Computed values

Experiment gives BaTiO3 (P4mm) a volume of 12.81 Å³/atom (298 K, diffraction). When tetragonal perovskite BaTiO$_3$ is calculated with GGA-PBEsol, the atomic volume is 13 Å³ per atom. We ran PW91 on V$_6$PtPd (P4/mmm, No. 123) and found that its D(E) averaged from about 0.2 eV below to about 0.2 eV above E$_F$ is 1.286 states/eV per atom. As measured, unstrained Na2PdC2 (P-3m1) has a smallest direct gap of 2.09 eV (powder, diffuse reflectance). When Na$_2$PdC$_2$ (P$\bar{3}$m1, No. 164) (-2% biaxial strain in the (0001) plane) is calculated with HSE06@PBE, the calculated min. direct gap is 1.750 eV. When Ga$_4$P$_2$AsSb (R3m, No. 160) is calculated with GGA-PBE, the bulk modulus B is 61 GPa.